DFT results

Q: What does PET-OMat-S (machine-learned potential) give for Mn4Nb2GeSi (P4/mmm, No. 123)?
A: The elastic stiffness coefficient c44 is 67.57 GPa, the isotropic Poisson ratio (VRH) is 0.331, the polycrystalline longitudinal elastic wave velocity vl is 6.436 km s⁻¹, the vt (polycrystal) is 3.235 km s⁻¹ and the Debye temperature from elastic wave velocities is 456.7 K.

Task: estimate the r2SCAN result for SmNaRb2Cl6 (Fm-3m, No. 225).
Answer: total magnetic moment per atom 0.50 μB per atom

Task: estimate the LDA result for GaMgSbS (R3m, No. 160).
Answer: reciprocal of the direction-averaged inverse hole effective mass 0.129 mₑ

Q: What does r2SCAN+D3(BJ) give for W3MoSe8 (P-6m2)?
A: The average volume per atom is 20.5 Å^3/atom.

Q: What does PBEsol give for Pt2Co2Ir (P4/n, No. 85) (with the lattice vectors of IrCo2Ni2)?
A: The total magnetic moment per atom is 0.36 μB per atom.

Q: What does HSE06 give for RaP2O6 (P-31m, No. 162)?
A: The ΔEf is -2.40 eV/atom.

Task: estimate the HSE06+D3 result for GeCl3 (R-3) (at 1 GPa).
Answer: relative change in volume ΔV/V0 -12.14 %

Q: What does SevenNet-0 (machine-learned potential) give for BaCsH3 (Pm-3m, No. 221)?
A: The bulk modulus B0 is 13 GPa.

Task: estimate the DSH result for C14H10N4O4 (P-1, No. 2).
Answer: calculated lowest direct bandgap 6.749 eV

Q: What does r2SCAN give for Ta2C3 (Cmcm, No. 63)?
A: The average DOS within approximately ±0.2 eV of the Fermi level is 0.290 states/eV per atom.

Q: What does PET-OMat-S (machine-learned potential) give for Sn6AgCo (R-3, No. 148)?
A: The elastic stiffness coefficient c44 is 21.19 GPa, the isotropic Poisson ratio (VRH) is 0.363, the polycrystalline longitudinal elastic wave velocity vl is 3.079 km s⁻¹, the vt (polycrystal) is 1.428 km s⁻¹ and the Debye temperature from elastic wave velocities is 164.3 K.

Q: What does LDA give for Zr3SnPb2O9 (P4/mmm, No. 123) (remark: doubtful)?
A: The average electron effective mass is 0.26 mₑ.

Task: estimate the r2SCAN result for CrTi3Te6 (R-3, No. 148).
Answer: ΔEf -0.76 eV/atom

Task: estimate the r2SCAN result for Nb2V2Si4As3P (I4mm).
Answer: average volume per atom 15.0 Å^3/atom

Q: What does r2SCAN give for PbRaLi2Se4 (I-42m, No. 121)?
A: The average electron effective mass is 0.44 mₑ.

Q: What does r2SCAN give for Mg2PbSe2Te (P3m1, No. 156)?
A: The calculated band-gap energy is 1.01 eV.

Task: estimate the BEEF-vdW result for Ga12Ti (Im-3, No. 204).
Answer: ΔEf -0.07 eV/atom

Task: estimate the LDA result for C34H44 (P-1, No. 2).
Answer: calculated lowest direct bandgap 1.506 eV

Q: What does HSE06 give for Co3Hf2Si (P6_3/mmc, No. 194)?
A: The average volume per atom is 13.3 Å^3/atom.

Task: estimate the PBEsol result for Ga2ZnCu (Cmcm, No. 63).
Answer: average DOS within approximately ±0.2 eV of the Fermi level 0.259 states/eV per atom, isotropic shear modulus μ (Hill approximation) 24.97 GPa, VRH Young's modulus 68.50 GPa, isotropic Poisson ratio (VRH) 0.372, polycrystalline longitudinal elastic wave velocity vl 4.075 km s⁻¹ and vt (polycrystal) 1.841 km s⁻¹

Q: What does HSE06 give for Al4GaN2As3 (I-4m2, No. 119)?
A: The average volume per atom is 16.8 Å^3/atom.

Q: What does HSE06+D3 give for BNH5F (Cmc2_1, No. 36)?
A: The calculated band-gap energy is 7.65 eV.

Task: estimate the r2SCAN+D3(BJ) result for C20H16Cl4Cu4P4 (P-1, No. 2).
Answer: calculated band-gap energy 1.63 eV

Q: What does r2SCAN give for GaIr (P2_1/c, No. 14)?
A: The average volume per atom is 14.2 Å^3/atom.
Measurements on GaIr (Pm-3m) find a volume of 13.55 Å³/atom (diffraction).

Q: What does PBEsol give for PtLaSbO6 (P312, No. 149) ((10-10) plane strained biaxially by -2.4%, remaining dimensions unchanged)?
A: The calculated band-gap energy is 2.49 eV.

Task: estimate the r2SCAN result for Li2GeSe3 (Imm2, No. 44).
Answer: average electron effective mass 0.36 mₑ

Task: estimate the PBEsol result for CoAsS (P2_13, No. 198).
Answer: calculated lowest direct bandgap 1.139 eV

Task: estimate the LDA result for C7H10O5 (P1, No. 1).
Answer: calculated lowest direct bandgap 4.629 eV

Task: estimate the rVV10 result for SnGe11 (C222) (-1.5% biaxial strain in the (010) plane, other dimensions held).
Answer: calculated band-gap energy 0.00 eV

Q: What does HISS give for W3Ti2Ta3 (Immm, No. 71) (uniaxially strained by +0.8% along [001])?
A: The calculated band-gap energy is 0.00 eV.

Task: estimate the TASK result for MnNaAs (P4/nmm, No. 129) (remark: not the ground state).
Answer: total magnetic moment per atom 1.40 μB per atom

Q: What does r2SCAN+D3(BJ) give for CTe2 (Pbcn, No. 60) (under biaxial strain of +0.8% in the (001) plane)?
A: The reciprocal of the direction-averaged inverse hole effective mass is 0.492 mₑ, the total energy per atom referenced to zero strain is 0.189 meV per atom and the average in-plane normal stress (+ tensile, − compressive) is 0.104 GPa.